IrMg2O4 [Pbam] by DFT (r2SCAN) (remark: the magnetic order is undecided) → total magnetic moment per atom 0.14 μ_B/atom
HgW4O12 [Im-3m] by DFT (r2SCAN) → max. atomic moment 0.08 μ_B, magnetic polarization J 0.01 T, magnitude of the spin polarisation P at the Fermi energy 3 %
AlSi6 [Pmma] by DFT (r2SCAN) → atomic volume 19.9 Å³/atom
Cu2IrRe2RhS8 [P-1], (0 0 1) surface plane by DFT (r2SCAN) → E_vac − E_VBM 5.36 eV
InOF [Fddd] by hybrid DFT (HSE06) → theoretical smallest direct band-gap energy Eg,dir 3.11 eV
FeAuSi2 [P21] by DFT (r2SCAN) → density ρ 9.23 g/cm3, signed distance to the hull of all other phases (positive above) 65 meV per atom, cohesive energy per atom 4.50 eV per atom, DOS at EF 0.14 per eV per atom
CrMn5O6 [P4_2/mmc] by r²SCAN+U → ΔHf -1.93 eV per atom
NbTi2Zr [Pbcm] by DFT (r2SCAN) → atomic volume 19.0 Å³/atom
CuO3Sc [R3c] by hybrid DFT (HSE06) → mean altermagnetic spin-splitting energy calculated with the HSE06 hybrid functional 0.040 eV
FeO6Si2Sr [P6_3/mcm] by r²SCAN+U → ΔHf -2.70 eV per atom
Li6O4 [C2/m] by DFT (r2SCAN) → density ρ 2.11 g/cm3, signed distance to the hull of all other phases (positive above) 21 meV per atom, cohesive energy per atom 3.86 eV per atom
Cr2(OH)3Cl3 [Cm] by r²SCAN+U → density ρ 2.79 g/cm3, signed distance to the hull of all other phases (positive above) 31 meV per atom
Al2CoMn5Ta4 [Amm2], (1 1 0) surface plane by DFT (r2SCAN) → surface energy γ 2.45 J/m²
β-calcium tetrahydroborate [P4_2/m] by DFT (r2SCAN) → ΔHf -0.40 eV per atom
NbMnSi [P-62m], (11-20) surface by DFT-PBEsol → surface energy γ 3.04 J/m²
HgPdSn [F-43m] by DFT (r2SCAN) → rigidity modulus 14 GPa, E 40 GPa
F4ORhV [P-1] by r²SCAN+U → atomic volume 12.2 Å³/atom
monoclinic lead orthophosphate [C2/c] by DFT (r2SCAN) → atomic volume 14.3 Å³/atom; vs experimental value: volume = 13.72 Å³/atom (diffraction)
AsOsTa [F-43m], (3 3 1) surface plane by DFT (r2SCAN) → surface energy γ 2.23 J/m²
BPS4 (boron thiophosphate) [P-42c] by rev-vdW-DF2 → interchain binding energy 125 meV/Å, energy of the isolated chain relative to the most stable bulk phase 140 meV/Å
Mn4Os5Tc [P4/mmm], double counting: fixed, kelvin: 600 by PBEsol+DMFT at 600 K with a fixed double counting, paramagnetic → charge gap of the paramagnetic DMFT solution 0.0 eV, DFT+DMFT mass enhancement factor 2.70, coefficient of the T-linear electronic heat capacity per formula unit in DMFT 96.4 mJ/(mol K²), maximum persistent local magnetic moment along one axis in the paramagnetic state (DMFT) 1.60 μ_B, maximum DMFT instantaneous local moment √⟨m_z²⟩ 2.57 μ_B
OsReTa [I4mm] by DFT (r2SCAN) → bulk elastic modulus 316 GPa
Mn2CuGa [Fm-3m], (110) surface by DFT (r2SCAN) → surface energy γ 1.43 J/m²
SiS (silicon(II) sulfide) [C2/c] by AFQMC on cohesion (with the RPA's size correction) → AFQMC atomization energy per atom 4.37 eV per atom, relative correlation contribution to the cohesive energy 41 %
AlGe3N5 [P6_3mc] by DFT (r2SCAN) → total magnetic moment per atom 0.00 μ_B/atom
TaWO4 [I41md], (310) surface by DFT (r2SCAN) → surface energy γ 1.68 J/m²
NO7TiV [P2_1/c] by r²SCAN+rVV10 → theoretical smallest direct band-gap energy Eg,dir 2.53 eV
InSi3N5 [Cc] by DFT (r2SCAN) → total magnetic moment per atom 0.00 μ_B/atom
GeMn2Se5 [C222_1] by HSE06+D3 → theoretical smallest direct band-gap energy Eg,dir 1.88 eV, density ρ 5.11 g/cm3
Be6Mn23 [R3m] by DFT (r2SCAN) → atomic volume 12.7 Å³/atom
CrRhSn2 [R-3m] by DFT (r2SCAN) → ΔHf -0.27 eV per atom
AlF7Mn2Na6O3 [P3m1] by r²SCAN+U → total magnetic moment per atom 0.00 μ_B/atom